Simulation summary

[LDA] Bi12SnO20 (I23), -3.6% uniaxial strain along [111], other dimensions held: calculated direct band gap = 2.533 eV
[r2SCANh] wurtzite AlN (P63mc): volume = 10.3 Å³/atom [experiment: volume = 10.43 Å³/atom (diffraction)]
[HISS] Co2Ge2Lu (I4/mmm, tetragonal): minimum optical phonon frequency ω_min at the Γ point (imaginary modes negative) = 111.8 1/cm
[PBEsol] BaSrN6Cl2 (Pm): shear sound speed (polycrystalline) = 2.442 km/s, Debye characteristic temperature from elastic data = 311.3 K
[r²SCAN] In2AlP2As (P3m1), -3% biaxial strain in the (0001) plane: strain energy E_s = 22.61 meV per atom, average in-plane stress (tensile positive) = -5.051 GPa
[r²SCAN] hexagonal cadmium telluride (remark: without LO-TO splitting): ω_max(Γ) = 142 1/cm [experiment: CdTe (F-43m): highest zone-centre phonon = 141 cm⁻¹ (Raman scattering)]
[rVV10] GeMoO6SiSn (R3, rhombohedral): density of states within about 0.4 eV of the Fermi energy = 0.320 states/eV per atom, DOS spin polarization near E_F = 99.19 %, Voigt–Reuss–Hill shear modulus = 16.58 GPa, VRH-averaged elastic modulus E = 44.72 GPa, second-order elastic constant C11 = 150.1 GPa, second-order elastic constant C12 = 104.3 GPa
[r2SCAN+D3(BJ)] calcium fluoride (CaF2) (Fm-3m, cubic), +1% (110) biaxial strain: volume = 13.4 Å³/atom [experiment: unstrained CaF2 (Fm-3m): volume = 13.58 Å³/atom (diffraction)]
[HSE06] ordered HfGa0.5Al0.5 (Fm-3m, cubic) (remark: without LO-TO splitting): ω_max(Γ) = 237 1/cm
[HISS] diiron silicide (Fe2Si) (P-3m1, trigonal), +1% (0001) biaxial strain (remark: doubtful): strain energy E_s = 2.773 meV per atom, average in-plane stress (tensile positive) = 3.644 GPa
[r²SCAN] RhZnAl4 (I41/amd): E_f = -0.41 eV atom⁻¹
[LDA] AsCa4OSb (I4mm, tetragonal), +0.8% (100) biaxial strain (remark: without LO-TO splitting): ω_max(Γ) = 408 1/cm
[r²SCAN] C2TaY (R-3m, rhombohedral): basal-plane resistivity due to electron-phonon scattering at 300 K = 44.34 micro-ohm cm, phonon resistivity ρ_ph parallel to c at T = 300 K = 32.65 micro-ohm cm, electron-phonon mass enhancement parameter λ = 0.404, electron mean free path λ (300 K) = 8.038 nm
[Stillinger-Weber (force field)] Cd3Hg3S2Se4 (P3m1): minimum optical phonon frequency ω_min at the Γ point (imaginary modes negative) = 27.89 1/cm
[SCAN] BClBrI (P21/m) (remark: doubtful: it includes the strain energy of another functional's geometry): E_f = -0.69 eV atom⁻¹
[HSE06+D3(BJ)] Sn2S2SeTe (P3m1): second-order elastic constant C33 = 41.35 GPa, second-order elastic constant C44 = 15.20 GPa, Poisson's ratio from the Hill-averaged bulk and shear moduli = 0.279
[HSE06] Al2As4Ga3Sb (Cm, monoclinic): volume = 24.1 Å³/atom
[r2SCAN+rVV10] Hf3P4V (P3m1, trigonal), in the Hf3TiP4 lattice: net magnetization = 0.20 μB per atom
[PBEsol] AlCoCu (I4mm, tetragonal), uniaxial strain ε = -2.4% along [110]: volume = 11.4 Å³/atom
[LDA] Ca4FeN2NiPt2 (I4/mmm, tetragonal), +1.6% (001) biaxial strain: net magnetization = 0.14 μB per atom
[HSE06+D3] ClSbSe (C2/m, monoclinic), +3% (100) biaxial strain, out-of-plane dimension fixed: average nearest-neighbor distance ⟨d_NN⟩ = 2.660 Å, shortest Se nearest-neighbour distance = 2.592 Å, longest Se bond length in the first coordination shell = 2.794 Å
[LDA (VWN)] Y2SnC (R-3m): density of states within about 0.2 eV of the Fermi energy = 0.356 states/eV per atom, ⟨v_F⟩ = 5.319 10⁵ m/s
[PBEsol] AuNa5O2Te (P4/mmm, tetragonal): compression modulus = 34 GPa
[r²SCAN] Cu2Na2Te4Zr (C2/m, monoclinic): density of states within about 0.2 eV of the Fermi energy = 0.115 states/eV per atom
[LDA] Fe9SnSi2 (Immm): net magnetization = 1.21 μB per atom
[PBEsol] Co2Ge2Zr (I4/mmm, tetragonal): minimum optical phonon frequency ω_min at the Γ point (imaginary modes negative) = 143.6 1/cm
[LDA] Ga2Hg2Se3Te (R3m, rhombohedral): E_f = -0.15 eV atom⁻¹
[vdW-DF3-opt2] AuC4Cs3N4 (R3c, rhombohedral): E_f = -0.23 eV atom⁻¹
[LDA] NbRh3 (Pm-3m, cubic) (remark: without LO-TO splitting): ω_max(Γ) = 221 1/cm
[PET-OMat-S (machine-learned potential)] KNaCu2Se2 (P-3m1): Voigt–Reuss–Hill shear modulus = 19.89 GPa, VRH-averaged elastic modulus E = 50.79 GPa, second-order elastic constant C11 = 104.0 GPa, second-order elastic constant C12 = 45.52 GPa, second-order elastic constant C13 = 15.57 GPa, second-order elastic constant C33 = 37.47 GPa
[optB86b-vdW] CoCuNiSn2 (P3m1, trigonal): density of states within about 0.2 eV of the Fermi energy = 0.585 states/eV per atom
[PBEsol] NaScOsH6 (F-43m), at 8 GPa: minimum optical phonon frequency ω_min at the Γ point (imaginary modes negative) = 213.1 1/cm